First-principles data

GaBr₃ (P2₁/c) by HSEsol => ΔHf -0.92 eV per atom; vs measured: GaBr3 (phase not stated): formation enthalpy -92.4 kcal/mol (298 K)
sulvanite Cu₃NbS₄ (P-43m) by r2SCAN+D3 => ΔHf -0.67 eV per atom
orthorhombic LaRhO₃ by MS2 => ΔHf -2.33 eV per atom
uvarovite garnet Ca₃Cr₂Si₃O₁₂ by RPBE => ΔHf -2.58 eV per atom; vs measured: formation enthalpy -6034.6 kJ/mol (uvarovite, 298 K)
Cu2CdSiS4 (Pmn21) by revPBE+D3 => ΔHf -0.51 eV per atom
demicheleite-(Br) (BiSBr) by vdW-DF-cx => ΔHf -0.59 eV per atom; vs measured: formation enthalpy -168.2 kJ/mol (powder, 298 K, decomposition pressure measurements)
NbF₅ (C2/m) by r2SCAN => ΔHf -3.35 eV per atom; vs measured: formation enthalpy -1814 kJ/mol (MoF5 type)
hexagonal Sc3In (P63/mmc) by LAK => ΔHf -0.34 eV per atom